{"formula": "SnIrZrLi", "sg": "F4̄3m", "case": "temperature: 300, doping: 20", "xc": "a relaxation time of 10 fs in r2SCAN with spin-orbit coupling", "n-type PF_max (300 K, τ = 10 fs) [μW/(cm K²)]": 31.5, "p-type power factor maximised over carrier concentration at 300 K for a 10 fs scattering time [μW/(cm K²)]": 28.3}
{"formula": "perovskite GaLuO₃", "xc": "r²SCAN", "high-frequency dielectric constant ε_∞ (r2SCAN)": 4.21}
{"formula": "TlRb₃H₆", "sg": "P2₁/c", "xc": "r²SCAN", "volume per atom [Å^3/atom]": 20.0}
{"formula": "MgCs₂I₂Cl₄", "sg": "P4/mmm", "xc": "r2SCAN+rVV10", "magnetization M [Bohr magnetons per atom]": 0.00}
{"formula": "RhLaLi₂", "sg": "Fm3̄m", "xc": "r2SCANh", "enthalpy of formation [eV per atom]": -0.12}
{"formula": "Ag₂PS₃", "sg": "C2/m", "xc": "r2SCAN+D4", "magnetization M [Bohr magnetons per atom]": 0.00}
{"formula": "AcPtAl", "sg": "P213", "case": "compare: elements", "xc": "LDA", "V_LDA [Å^3/atom]": 24.42, "E_f (LDA) [eV per atom]": -0.986}
{"formula": "BaK₂P₆", "sg": "P6/mcc", "xc": "GGA-PBEsol", "magnetization M [Bohr magnetons per atom]": 0.00}
{"formula": "Zn₄Ag₂PdRh", "sg": "P4/mmm", "xc": "r²SCAN", "volume per atom [Å^3/atom]": 14.6}
{"formula": "Pd₂CoZr₆", "sg": "I4/mcm", "xc": "r²SCAN", "magnetization M [Bohr magnetons per atom]": 0.00}
{"formula": "InBiS₂", "sg": "P2₁/m", "xc": "the RPA on formation and cohesion (on PBEsol's orbitals)", "E_coh (RPA) [eV per atom]": 3.06, "ΔE_f^RPA [eV per atom]": -0.50}
{"formula": "HfSrO₃", "sg": "Pnma", "observed": "density 7.6 g/cm³ (orthorhombic perovskite); HfSrO3 (Pnma): band gap 6.1 eV (film, spectroscopic ellipsometry)", "xc": "r2SCANh", "theoretical E_g^dir [eV]": 5.67, "theoretical band gap including spin-orbit coupling [eV]": 5.55, "calculated density [g cm⁻³]": 7.68, "decomposition energy (negative if stable) [meV per atom]": -50}
{"formula": "ThU3N4", "sg": "P4/mmm", "xc": "r²SCAN", "magnetization M [Bohr magnetons per atom]": 0.00}
{"formula": "double perovskite MgBa₂TeO₆", "xc": "HSE", "enthalpy of formation [eV per atom]": -2.33}
{"formula": "V₂PbSr₂O₈", "sg": "R3m", "xc": "HSE", "theoretical electronic band gap [eV]": 4.76}
{"formula": "WMnZnBr₇", "sg": "C222₁", "xc": "r2SCAN+U+rVV10", "calculated density [g cm⁻³]": 4.95, "decomposition energy (negative if stable) [meV per atom]": 43}
{"formula": "ordered ZrI₁.₂₅Br₀.₇₅", "sg": "Pm", "xc": "HSEsol", "volume per atom [Å^3/atom]": 30.1}
{"formula": "Ni2In-type SrH₂", "observed": "SrH2 (Pnma): volume 14.93 Å³/atom (293 K, diffraction)", "xc": "r²SCAN", "volume per atom [Å^3/atom]": 13.9}
{"formula": "CuSiB₆", "sg": "Cmce", "xc": "HSEsol", "enthalpy of formation [eV per atom]": 0.01}
{"formula": "C14 ZrAl2", "sg": "P63/mmc", "xc": "r²SCAN", "volume per atom [Å^3/atom]": 17.6}
{"formula": "CrK₃Te₃", "sg": "P6₃/mcm", "xc": "r²SCAN", "calculated density [g cm⁻³]": 3.35, "decomposition energy (negative if stable) [meV per atom]": 112, "cohesive energy (E_coh) [eV per atom]": 2.72}
{"formula": "CoSi₂O₅", "sg": "Cccm", "case": "double counting: following, kelvin: 600", "xc": "PBEsol+DMFT at 600 K, paramagnetic", "E_g (DMFT, paramagnetic) [eV]": 5.4, "max. long-lived local moment m_z (DMFT, PM phase) [Bohr magnetons]": 2.9, "highest DMFT-calculated instantaneous local moment along the quantization axis [Bohr magnetons]": 2.90}
{"formula": "NH₄HPI₃", "sg": "P1̄", "xc": "PBE+D3", "enthalpy of formation [eV per atom]": -0.29}
{"formula": "Ni₂KF₇", "sg": "Imma", "xc": "r2SCAN+U", "theoretical electronic band gap [eV]": 0.33}